Simulation summary

GGA-PBEsol run on NaFeSe3 (R-3) finished: bulk modulus = 37 GPa
LDA run on Y3Zn2In (P4/mmm, tetragonal) (remark: without LO-TO splitting) finished: highest zone-center phonon frequency = 159 cm-1
GGA-PBEsol run on KCdSbI5Br (P1, triclinic) finished: density = 4.420 g/cm³, mean distance to the nearest neighbour = 2.936 Å, lattice constant a = 7.504 Å, lattice constant b = 7.506 Å, lattice constant c = 7.507 Å, mean distance from the I site to its 2 nearest neighbours = 2.986 Å
GGA-PBEsol run on SrMgAsBr (P4/nmm) finished: formation energy = -1.30 eV/atom
GGA-PBEsol run on CGe3Si6 (Imm2, orthorhombic) finished: lowest optical phonon at the zone centre (negative if imaginary) = 76.70 cm⁻¹
rMS-RPBEl run on YAgSSe (P21) finished: mean electron effective mass = 0.36 m_e
N12 run on RbAgO2 (Pmmm, orthorhombic) finished: volume = 17.5 Å³/atom
SCAN+rVV10 run on tetragonal LaOF finished: volume = 15.9 Å³/atom; vs expt.: volume 16.32 Å³/atom (diffraction)
EAM (force field) run on AlAg2 (I4/mmm) (remark: doubtful: it relaxed to a cell whose proportions differ from the given one's by over 8%) finished: volume = 17.5 Å³/atom
r²SCAN+SOC run on NaMgRhH6 (F-43m, cubic) finished: calculated smallest direct gap = 3.775 eV
r²SCAN+D3(BJ) run on SnGe7As8Se8 (P2, monoclinic) finished: mean distance from Ge to its 4 nearest neighbours = 2.418 Å, mean distance from Sn to its 4 nearest neighbours = 2.570 Å
GGA-PBEsol run on Al4NPAs2 (P-4m2) finished: formation energy = -0.51 eV/atom
optB86b-vdW run on InGaSSe2 (Cc, monoclinic) finished: hole mass (harmonic mean over directions) = 0.468 m_e
HSE06 run on MgSbSe2I (C2/m, monoclinic) finished: calculated smallest direct gap = 1.921 eV
r²SCAN run on Al2B3N5 (Imm2, orthorhombic) finished: lattice constant a = 2.759 Å, lattice constant b = 13.72 Å, lattice constant c = 4.001 Å, density = 3.429 g/cm³, mean distance to the nearest neighbour = 1.638 Å, shortest distance from Al to its first shell of neighbours = 1.825 Å
HISS run on LaGeS (P4/nmm, tetragonal) finished: density of states within about 0.2 eV of the Fermi level = 0.311 states/eV per atom
HSE06+D3(BJ) run on bismuthinite (Bi2S3) (Pnma, orthorhombic), -2.4% [001] uniaxial strain, lateral dimensions fixed finished: calculated smallest direct gap = 1.801 eV, energy relative to the unstrained cell = 3.466 meV/atom, uniaxial stress, positive in tension = -2.024 GPa; vs expt.: Bi2S3 (Pnma): smallest direct gap 1.7 eV (electrodeposited film)
GGA-PBEsol run on In4Bi (P-3m1) finished: lowest optical phonon at the zone centre (negative if imaginary) = 19.59 cm⁻¹
GGA-PBEsol run on Li3SbS3Te (R3m, rhombohedral) finished: mean electron effective mass = 0.59 m_e
HSEsol run on HfO2 (Pca21), +2.4% shear strain between [100] and [010] finished: calculated band gap = 5.88 eV; vs expt.: unstrained HfO2 (P21/c): band gap 5.9 eV
HSE06+D3(BJ) run on ZrSe (P4/nmm, tetragonal) finished: volume = 18.9 Å³/atom
PET-OMAD-S (machine-learned potential) run on InCdBiBr4Cl2 (C2, monoclinic) finished: volume = 33.5 Å³/atom
vdW-DF3-opt2 run on Nb2Ni (I4/mcm, tetragonal), (100) plane strained biaxially by +1.6% finished: density of states within about 0.2 eV of the Fermi level = 1.226 states/eV per atom
HSE06 run on La2Ag2O5 (C2/m, monoclinic), at p = 8 GPa finished: calculated band gap = 0.00 eV